Calculated properties

PBE predicts that TaMo (P4/mmm, No. 123) (m/n superlattice, m = 3, n = 3) has an average volume per atom of 17 Å3/atom.
MS2 gives rutile ZnF2 (P42/mnm, No. 136) an average volume per atom of 12 Å3/atom. As measured, ZnF2 (P42/mnm) has a volume of 11.55 Å³/atom (diffraction).
PET-OMAD-S (machine-learned potential) predicts that MgCuSn (F-43m) has an average volume per atom of 19 Å3/atom. Measurements on it find a volume of 20.09 Å³/atom (diffraction).
MACE-MPA-0 (machine-learned potential) predicts that In (I4/mmm) (remark: doubtful) has an average volume per atom of 27 Å3/atom. When it is measured, the volume is 26.02 Å³/atom (diffraction).
PET-OMat-S (machine-learned potential) predicts that GaAlN2 (P4/mmm, No. 123) has an average volume per atom of 9 Å3/atom.
PET-OMAD-S (machine-learned potential) gives CdZn3S4 (Cm, No. 8) an average volume per atom of 21 Å3/atom.
PBEsol predicts that rock-salt SnAs (Fm-3m) has an average volume per atom of 23 Å3/atom.
EAM (force field) gives B2 CuPd (Pm-3m) an average volume per atom of 14 Å3/atom. Experimentally, CuPd (Pm-3m) has a volume of 13.34 Å³/atom (diffraction).
PBEsol predicts that fluorite CaF2 (-1.5% (001) biaxial strain) has an average volume per atom of 13 Å3/atom. Experiment gives unstrained CaF2 (Fm-3m) a volume of 13.59 Å³/atom (diffraction).
PBE predicts that AlB2-type YB2 (P6/mmm, No. 191) has an average volume per atom of 12 Å3/atom. Experiment gives it a volume of 12.12 Å³/atom (diffraction).
PBE gives Cs3KBr4 (Pm-3m, No. 221) an average volume per atom of 48 Å3/atom.
PBEsol predicts that AuIn2 (Fm-3m, No. 225) (2 GPa) has an average volume per atom of 23 Å3/atom. As measured, AuIn2 (Fm-3m) at ambient pressure has a volume of 22.91 Å³/atom (diffraction).
rSCAN gives beta-cristobalite SiO2 (I-42d, No. 122) (-1% (001) biaxial strain) an average volume per atom of 15 Å3/atom. As measured, unstrained SiO2 (P3221) has a volume of 13.03 Å³/atom (diffraction).
PET-OMat-S (machine-learned potential) gives β-SrCN2 an average volume per atom of 18 Å3/atom. Experimentally, it has a volume of 17.12 Å³/atom (293 K, diffraction).
PET-MAD-S 1.6 (machine-learned potential) gives perovskite KMgF3 an average volume per atom of 13 Å3/atom. In experiments on it, the volume is 12.67 Å³/atom (diffraction).
PBEsol predicts that zinc-blende HgTe has an average volume per atom of 35 Å3/atom. Measurements on it find a volume of 33.85 Å³/atom (diffraction).
LDA gives anti-CdCl2-type Cs2O (R-3m, No. 166) an average volume per atom of 30 Å3/atom. Measurements on it find a volume of 33.10 Å³/atom (diffraction).
PET-OMat-S (machine-learned potential) gives Li5Cd2 (R-3m, No. 166) an average volume per atom of 18 Å3/atom.
PET-OMAD-S (machine-learned potential) gives chalcopyrite-type NaPN2 an average volume per atom of 11 Å3/atom. Experimentally, it has a volume of 10.78 Å³/atom (diffraction).
LDA predicts that Cs2PdC2 (P-3m1) has an average volume per atom of 27 Å3/atom. Measurements on Cs2PdC2 (P-3m1) find a volume of 29.02 Å³/atom (diffraction).
SevenNet-0 (machine-learned potential) predicts that zinc-blende ZnS (F-43m) (+2.4% biaxial strain in the (001) plane) has an average volume per atom of 21 Å3/atom. In the lab, unstrained ZnS (F-43m) shows a volume of 19.09 Å³/atom (diffraction).
PET-MAD-S 1.6 (machine-learned potential) gives AlBP2 (R3m, No. 160) an average volume per atom of 16 Å3/atom.
PBE gives antifluorite Mg2Ge (Fm-3m, No. 225) an average volume per atom of 22 Å3/atom.
r2SCAN gives rock-salt ZrC (Fm-3m) an average volume per atom of 13 Å3/atom. In experiments on ZrC (Fm-3m), the volume is 12.98 Å³/atom (298 K, diffraction).